DFT results

Q: What does PBE+rVV10L give for LiYF2I2 (space group R3m)?
A: The electron effective mass is 2.77 m_0.

Q: What does DFT (PBEsol) give for Au6CdZrSe6 (space group R3)?
A: The bulk modulus is 17 GPa.

Q: What does PET-OMAD-S (machine-learned potential) give for ordered In0.5Al0.5N (space group P3m1) ((0001) in-plane biaxial strain of -2%)?
A: The ΔE vs. the undeformed cell is 9.990 meV per atom and the mean in-plane normal stress in the tension-positive convention is -6.376 GPa.

Task: estimate the r2SCAN+D3(BJ)-ATM result for ordered Sn0.25Si0.75O2 (space group Immm) ((010) in-plane biaxial strain of -1.5%).
Answer: mean atomic volume 8.6 Å³/atom

Task: estimate the BLYP result for CaAuNiP2 (space group I-4m2).
Answer: mean atomic volume 18.0 Å³/atom

Q: What does optB86b-vdW give for YIn2GaN4 (space group Pmm2) (remark: doubtful)?
A: The average DOS within approximately ±0.2 eV of the Fermi level is 0.067 states/eV per atom.

Task: estimate the DFT (PBE) result for BaLaMn2Sb4 (space group I4mm).
Answer: heat of formation -0.60 eV per atom

Q: What does DFT (PBE) give for AgAuSe (space group Cmme)?
A: The harmonic mean of the directional hole effective masses is 0.654 m_0.

Q: What does r2SCAN meta-GGA give for Cs3ErBr6 (space group Fm-3m)?
A: The maximum local spin moment is 2.824 μ_B.

Task: estimate the CHGNet 0.3.0 (machine-learned potential) result for CsCdBr3 (space group P63/mmc).
Answer: mean atomic volume 36.9 Å³/atom
Experimentally, CsCdBr3 (P63mc) has a volume of 34.87 Å³/atom (293 K, diffraction).

Q: What does DFT (PBE) give for InN (space group P63/mmc)?
A: The Hill-averaged shear modulus G_H is 31.18 GPa, the Hill Young's modulus E_H is 87.13 GPa and the Hill-averaged Poisson ratio is 0.397.

Task: estimate the DFT (PBEsol) result for ordered In0.5Al1.5O3 (space group R-3) (ordering with R3 symmetry, 12% of pairs unlike).
Answer: calculated bandgap 3.62 eV

Task: estimate the GFN1-xTB (tight binding) result for In4P2AsSb (space group P-42m).
Answer: mean atomic volume 28.7 Å³/atom

Q: What does DFT (PBEsol) give for CoRuAl2 (space group P4/mmm) (under an applied pressure of 6 GPa)?
A: The mean atomic volume is 12.0 Å³/atom.

Q: What does GFN1-xTB (tight binding) give for a freestanding sheet of TiS2?
A: The lowest zone-center optical phonon frequency (negative if imaginary) is 196.3 1/cm.

Task: estimate the PBE+D3(BJ) result for VTeClBr (space group Imm2).
Answer: net magnetic moment μ 0.44 Bohr magnetons per atom